Simulation summary

With r2SCAN meta-GGA, we obtain for RePoS [F-43m] an average volume per atom of 23.1 Å³ per atom.

With r²SCAN+rVV10, we obtain for gamma-InSe a calculated Kane energy at the minimum direct band gap of 3.09 eV and a calculated optical absorption edge minus bandgap of 0.23 eV.

Calculations on potassium lithium bromide (KLi2Br3) [Cmc21] with r2SCAN meta-GGA yield a net magnetic moment μ of 0.00 μB per atom.

With r2SCAN meta-GGA, we obtain for sodium tin bromide (NaSn2Br5) [C2/c] a r2SCAN high-frequency relative permittivity of 4.83.

Calculations on full-Heusler Ru2HfAl with DFT (PBEsol) yield a logarithmically averaged phonon energy ħω_log of 18.2 meV, a clean-limit London penetration depth of 48 nm, a ξ_clean of 904 nm and a twice the first moment of the Eliashberg function α²F(ω) of 179 meV².

With r²SCAN+rVV10, we obtain for silver chromium telluride (AgCrTe2) [R3m] a largest atomic magnetic moment of 3.18 μB, a spontaneous magnetization of 0.00 T and an energy of the lowest non-ferromagnetic order relative to the ferromagnetic state of -5 meV per magnetic atom.

Calculations on K2NbOBr5 [Imm2] with r²SCAN+rVV10 yield a ΔHf of -1.73 eV per atom.

With r2SCAN meta-GGA, we obtain for Li5PSe4Cl2 [Amm2] an average volume per atom of 20.7 Å³ per atom.

With optB86b-vdW, we obtain for TeIBr [P21/c] a calculated density of 4.60 g cm⁻³.

With r²SCAN, of the electrons alone, at long wavelengths, we obtain for CsPbPS4 [Pnma] a birefringence of 0.325 and a refractive index of 2.229.

Calculations on Zn2NiGeO5 [Cm] with r2SCAN meta-GGA yield an average volume per atom of 10.2 Å³ per atom.

Calculations on TlPSe2S [Immm] with r2SCAN meta-GGA yield an ε_inf of 6.31, a lowest zone-centre optical mode frequency of 15 cm-1, a maximum zone-center phonon frequency with LO-TO splitting of 518 cm-1 and a frequency of Tl vibrating in phase with its periodic images of 30 cm-1.

Calculations on sodium tungsten oxide (Na4WO5) [P-1] with r2SCAN meta-GGA yield an ε_inf of 3.18, a lowest zone-centre optical mode frequency of 57 cm-1, a maximum zone-center phonon frequency with LO-TO splitting of 795 cm-1 and a mean polar phonon frequency of 118 cm-1.

With r2SCAN meta-GGA, we obtain for Rh2ZnIn [Fm-3m] a net magnetic moment μ of 0.00 μB per atom.

Calculations on Ca3PN [R-3c] with GW (G0W0@r²SCAN) yield a calculated E_gap of 2.28 eV.

With r2SCAN meta-GGA, we obtain for rhenium beryllium aluminum silicide (Re3BeAlSi4) [Imm2] an average volume per atom of 12.7 Å³ per atom.

In the lab, CsH2AsO4 (Fdd2) shows a volume of 15.72 Å³/atom (diffraction). With r2SCAN meta-GGA, we obtain for ferroelectric CsH2AsO4 an average volume per atom of 16.0 Å³ per atom.

Calculations on technetium osmium boride (TcOsB2) [P-6m2] with time-dependent LDA yield a TDDFT principal electron energy-loss peak position of 28.2 eV.

Calculations on intermetallic KPtAg [Imma] with r2SCAN meta-GGA yield a net magnetic moment μ of 0.00 μB per atom.

With r2SCAN meta-GGA, we obtain for beryllium titanium nitride (Be2TiN2) [P-3m1] an average volume per atom of 7.6 Å³ per atom.

Calculations on magnesium titanium indium carbide (MgTi4InC2) [P-6m2] with DFT (PBEsol) yield a 300 K nanowire resistivity for a square cross section 8 nm on a side of 19.7 μΩ·cm.

Calculations on La4As3Te [Pm-3m] with r2SCAN meta-GGA yield a calculated density of 6.11 g cm⁻³, an energy relative to competing phases of 48 meV atom⁻¹, a cohesion energy of 5.16 eV per atom and a DOS at EF of 0.25 per eV per atom.

With r2SCAN meta-GGA, we obtain for intermetallic BaSrPt2 [P-6m2] an energy relative to competing phases of 16 meV atom⁻¹ and a DOS at EF of 0.23 per eV per atom.

Experimentally, CaTiO3 (Pnma) has a band gap of 3.24 eV (powder, diffuse reflectance). Calculations on orthorhombic CaTiO3 [Pnma] with HSE06 hybrid DFT yield a calculated E_gap of 3.95 eV.